Task: estimate the HSE06 result for a 2D sheet of CaMg₂Cl₆ (C2/m) (2L).
Answer: IP 9.05 eV

Q: What does PET-OMat-S (machine-learned potential) give for a neutral vacant silicon site (site 8 of 10) in Ge₂Si₅ (P1) (germanium-rich, 28 atoms/cell)?
A: The defect formation enthalpy ΔHf is 3.19 eV.

Task: estimate the PBEsol result for ordered SrZr₀.₅Ti₀.₅O₃(100) surface (I4/m) (8.4 Å slab).
Answer: conduction band minimum below the vacuum level 3.13 eV

Q: What does PBE give for a (110) film of MgO (about 14 Å thick)?
A: The IP is 4.67 eV.

Task: estimate the PBE+D3(BJ) result for a neutral vacant bismuth site (site 3 of 3) in nevskite (BiSe) (selenium-rich, 36 atoms/cell).
Answer: defect formation enthalpy ΔHf 1.68 eV

Q: What does r2SCAN+D3(BJ) give for substitutional sulfur on the selenium site (site 1 of 3) in MoNbSe₃Te (P3m1) (substituted fraction x = 1/12)?
A: The cell parameter a is 3.421 Å, the lattice parameter c is 13.20 Å, the average distance from the dopant site to its 3 nearest neighbors is 2.438 Å and the relative change in volume per atom is -0.633 %.

Task: estimate the HSE06 result for In₂CuAgS₄(100) surface (I4̄) (8.4 Å slab).
Answer: conduction band minimum below the vacuum level 4.03 eV

Task: estimate the r2SCAN result for substitutional hafnium on the yttrium site (site 1 of 3) in Sc₄Y₃N₇ (R3m) (11.1% Hf-doped).
Answer: cell parameter a 3.293 Å, lattice parameter c 56.36 Å, average distance from the dopant site to its 6 nearest neighbors 2.254 Å and relative change in volume per atom -1.301 %

Task: estimate the r2SCAN result for substitutional phosphorus on the carbon site in V₂CN (P4/mmm) (substituted fraction x = 1/8).
Answer: N(E) within ~0.4 eV of EF 0.658 states/eV per atom

Q: What does PET-OMat-S (machine-learned potential) give for Ti4CS (I-4m2)?
A: The average volume per atom is 15.4 A^3/atom.

Q: What does PBE give for substitutional germanium on the nitrogen site (site 2 of 4) in α-Si₃N₄ (substituted fraction x = 1/16)?
A: The cell parameter a is 8.143 Å, the lattice parameter c is 5.583 Å, the average distance from the dopant site to its 3 nearest neighbors is 2.186 Å and the relative change in volume per atom is 6.209 %.

Q: What does MACE-MPA-0 (machine-learned potential) give for the (001) surface of low cristobalite (SiO₂) (7.0 Å slab)?
A: The surface energy γ is 1.91 J/m^2.
Measurements on SiO2 (amorphous) find a mean surface energy of 0.259 J/m² (296 K, surface enthalpy, dried precipitated silica gel, heat of solution calorimetry).

Q: What does SCAN give for the (100) surface of IrPtGe2 (Pmn21) (7.3 Å film)?
A: The calculated band gap Eg is 0.00 eV.

Task: estimate the r2SCAN+SOC result for TiTaSi4 (Amm2).
Answer: N(E) within ~0.4 eV of EF 0.389 states/eV per atom

Q: What does PBE give for SnZnO₃ (C2/m)?
A: The calculated minimum vertical band gap is 0.700 eV.
As measured, SnZnO3 (R-3) has an optical gap of 3.7 eV (at an unstated temperature, by optical absorption).

Q: What does HSE06@PBE give for GaAl₅As₆(101̄0) surface (P31m) (18.2 Å slab)?
A: The IP is 5.60 eV.

Q: What does PBEsol give for a neutral Ba vacancy in BaTe2 (I4/mcm) (24-atom cell)?
A: The calculated widest DOS gap near the Fermi level EF is 0.310 eV and the calculated E_gap (HOMO-LUMO) is 0.000 eV.

Q: What does PBEsol give for Sr2HfZrO6 (P4/mcc)?
A: The calculated band gap Eg is 3.84 eV.

Q: What does r2SCAN give for substitutional mercury on the aluminum site in ordered Sc₀.₆In₀.₂Al₀.₂N (R3m) (substituted fraction x = 1/4)?
A: The calculated widest DOS gap near the Fermi level EF is 0.873 eV and the calculated E_gap (HOMO-LUMO) is 0.000 eV.

Task: estimate the PBEsol result for ordered Al₀.₄Sc₀.₆N (Immm).
Answer: E_form -1.73 eV atom⁻¹

Q: What does Stillinger-Weber (force field) give for Cd₆Te₅Se (P31m)?
A: The shear modulus (VRH average) is 21.39 GPa, the Hill-averaged Young's modulus is 55.26 GPa, the single-crystal elastic constant C11 is 74.21 GPa, the single-crystal elastic constant C12 is 31.10 GPa, the single-crystal elastic constant C13 is 27.53 GPa and the single-crystal elastic constant C33 is 77.73 GPa.

Task: estimate the LDA result for Ru₂WTi (P4/mmm) (remark: doubtful: it includes the strain energy of another functional's geometry).
Answer: E_form -0.27 eV atom⁻¹

Q: What does LDA give for ordered In₀.₅Ga₀.₅Sb(010) surface (Cm) (11.4 Å slab)?
A: The work function is 4.41 eV.

Task: estimate the RPBE+D3 result for ZnO(101̄0) surface (8.4 Å slab) (remark: doubtful: it includes the strain energy of another functional's geometry).
Answer: surface energy γ 1.22 J/m^2

Task: estimate the PBEsol result for HfTi2Nb3CN5 (Cm).
Answer: calculated density 8.446 g/cc, nearest-neighbor distance averaged over all atoms 2.131 Å, cell parameter a 13.45 Å, lattice constant b 3.085 Å, lattice parameter c 6.182 Å and conventional unit cell angle β 103.2 °

Q: What does r2SCAN+D3(BJ)-ATM+SOC give for substitutional antimony on the selenium site in ReMoS₃Se (P3m1) (substituted fraction x = 1/4) (remark: doubtful: it includes the strain energy of another functional's geometry)?
A: The substitutional energy is -0.08 eV.

Q: What does PBEsol give for ordered Hf₀.₂₅Zr₀.₅Ti₀.₂₅Si₂ (Cm)?
A: The N(E) within ~0.4 eV of EF is 0.261 states/eV per atom.

Q: What does PBEsol give for In2AlGaP2As2 (Fmm2)?
A: The isotropic aggregate VS is 2.766 km/s and the Debye temperature from elastic wave velocities is 318.1 K.

Task: estimate the PBEsol result for substitutional nitrogen on the carbon site (site 3 of 3) in Hf₈C₅ (R3̄m) (substituted fraction x = 1/10).
Answer: N(E) within ~0.4 eV of EF 0.367 states/eV per atom

Task: estimate the r2SCAN result for the (100) surface of TaTe4 (P4/mcc) (6.6 Å film).
Answer: calculated band gap Eg 0.00 eV
In experiments on bulk TaTe4 (P4/mcc), the band gap is 0 eV (metallic, no gap).

Task: estimate the PW91 result for the (10-10) surface of hcp Pd (P63/mmc) (9.4 Å film) (remark: doubtful: it includes the strain energy of another functional's geometry).
Answer: surface energy γ 1.37 J/m^2
Experimentally, Pd (fcc, Fm-3m) has a mean surface energy of 2.1 J/m².

Q: What does r2SCAN give for ordered Sn₀.₄Si₀.₆C (P3m1)?
A: The me* is 0.36 m_e.